Computed values

ScRbS2 [R3m, no. 160]
functional: HSE06 hybrid DFT
volume: 24.4 Å³ per atom
expt.: ScRbS2 (R-3m): volume 23.98 Å³/atom (293 K, diffraction)